First-principles data

wurtzite ZnS in No. 186, -2% uniaxial strain along [11-20]
functional: HSE06@PBE
theoretical direct gap Eg,dir: 3.396 eV
expt.: unstrained ZnS (2H, P63mc): band gap = 3.91 eV (2 K, gap at Gamma)

CoCuSi2 in Pmn21
functional: r²SCAN
theoretical bandgap energy: 0.00 eV

tetragonal Co4W4Si7 in No. 139
functional: GGA-PBE
total magnetic moment per atom: 0.00 μB per atom

tetragonal Ba2TaRuO6 in No. 123
functional: rSCAN
total magnetic moment per atom: 0.11 μB per atom

SnSSe, sheet, +1.6% biaxial strain in its plane
functional: GGA-PBEsol
remark: doubtful
VBM depth below vacuum: 6.49 eV

monoclinic Al4HfGeSi2O14 in No. 8
functional: GGA-PBEsol
remark: doubtful
orientationally averaged effective hole mass (harmonic average): 2.994 mₑ

MgLaScO4 in I4mm, on the lattice of MgLaLuO4
functional: GGA-PBE
theoretical bandgap energy: 2.65 eV

orthorhombic CuSnAlAs2 in No. 47
functional: SevenNet-l3i5 (machine-learned potential)
formation enthalpy: 0.16 eV/atom

rhombohedral CuZnNI in No. 160
functional: SevenNet-0 (machine-learned potential)
cell volume per atom: 18.2 Å^3/atom

MgCl2 in P42/mnm
functional: PW91
orientationally averaged effective hole mass (harmonic average): 1.587 mₑ

bcc Ta, +2% biaxial strain in the (001) plane
functional: GGA-PBEsol
cell volume per atom: 17.9 Å^3/atom
expt.: unstrained Ta (Im-3m): volume = 18.06 Å³/atom (diffraction)

orthorhombic Rb2Pd3Se4 in No. 70, -1% uniaxial strain along [010]
functional: GGA-PBEsol
theoretical bandgap energy: 0.84 eV

layered hexagonal ScN
functional: revPBE
formation enthalpy: -1.91 eV/atom
expt.: ScN (Fm-3m): formation enthalpy = -313.8 kJ/mol (298.15 K)

cobalt blue (CoAl2O4)
functional: PET-OMat-S (machine-learned potential)
frequency of the lowest Γ-point optical mode (negative values denote imaginary frequencies): 180.7 cm-1

tetragonal CaF2 in No. 136, +3.6% biaxial strain in the (001) plane
functional: GGA-PBE
strain energy: 12.51 meV atom⁻¹
average of the two in-plane principal stresses (tension taken as positive): 3.322 GPa

hexagonal HfWN2 in No. 174, +0.75% biaxial strain in the (0001) plane
functional: PET-MAD-S 1.6 (machine-learned potential)
cell volume per atom: 11.7 Å^3/atom

Bi2Se3, two-dimensional structure
functional: HSE06@PBE
VBM depth below vacuum: 6.30 eV

monoclinic WSSe in No. 8, -1.6% biaxial strain in the (100) plane
functional: LDA
theoretical bandgap energy: 0.84 eV
expt.: WSSe (P3m1): optical gap = 1.89 eV (film, 1 layer, 4 K, reflectance contrast and photoluminescence)

Al6P5As in P3m1
functional: PW91
orientationally averaged effective hole mass (harmonic average): 0.389 mₑ

hexagonal Ta5Si3 in No. 193
functional: GGA-PBEsol
density: 13.00 g/cm3
nearest-neighbor distance averaged over all atoms: 2.592 Å
lattice parameter a: 7.472 Å
unit-cell parameter c: 5.227 Å
average Ta-site bond length (first coordination sphere): 2.918 Å
expt.: density = 13.06 g/cm³ (hexagonal), a = 7.459, c = 5.215 Å (hexagonal, stabilized by carbon, nitrogen and boron)

trigonal CaGaSnH in No. 156
functional: MACE-MPA-0 (machine-learned potential)
frequency of the lowest Γ-point optical mode (negative values denote imaginary frequencies): 125.0 cm-1

LaYSb2 in P4/mmm
functional: r²SCAN
density: 5.981 g/cm3
nearest-neighbor distance averaged over all atoms: 3.195 Å
lattice parameter a: 4.525 Å
unit-cell parameter c: 6.389 Å
Sb-site bond length averaged over the 6 nearest neighbours: 3.198 Å

orthorhombic W2IrAg in No. 25
functional: PET-OMat-S (machine-learned potential)
G_Hill: 102.8 GPa
E_VRH: 272.2 GPa
ν (Hill average): 0.324
longitudinal wave velocity of the polycrystalline aggregate: 4.729 km/s
transverse acoustic velocity vT in polycrystalline form: 2.413 km/s
Debye temperature ΘD from the average sound velocity: 321.4 K

rhombohedral In3ScO6 in No. 146
functional: HSE
theoretical direct gap Eg,dir: 3.805 eV

orthorhombic K2PbWF12 in No. 65
functional: PET-MAD-S 1.6 (machine-learned potential)
cell volume per atom: 18.0 Å^3/atom

tetragonal Pb2HfNbO6 in No. 123, at 5 GPa
functional: GGA-PBE
lattice parameter a: 4.079 Å
unit-cell parameter c: 8.175 Å
density: 9.546 g/cm3
nearest-neighbor distance averaged over all atoms: 2.199 Å
Nb-site bond length averaged over the 6 nearest neighbours: 2.030 Å

Ba2LaAu3O6 in P4/mmm
functional: MACE-MPA-0 (machine-learned potential)
formation enthalpy: -1.69 eV/atom

L12 PdAu3 in No. 221
functional: GGA-PBE
cell volume per atom: 17.4 Å^3/atom

β-NiGa
functional: GGA-PBE
density of states within about 0.2 eV of the Fermi energy: 0.446 states/eV per atom
avg. Fermi velocity vF: 7.110 10⁵ m/s
polarization-averaged intraband plasma energy: 7.264 eV
ρ × λ (directional average): 7.071 10⁻¹⁶ Ω m²

hexagonal SbTe in No. 194
functional: MS2
avg. Fermi velocity vF: 5.282 10⁵ m/s

orthorhombic Li8TiGeO8 in No. 38
functional: SevenNet-0 (machine-learned potential)
formation enthalpy: -2.22 eV/atom

orthorhombic ordered Ge0.5Si0.5O2 in No. 65, +2.25% shear strain between [001] and [100]
functional: r²SCAN
remark: without LO-TO splitting
highest optical phonon frequency at Γ: 907 cm-1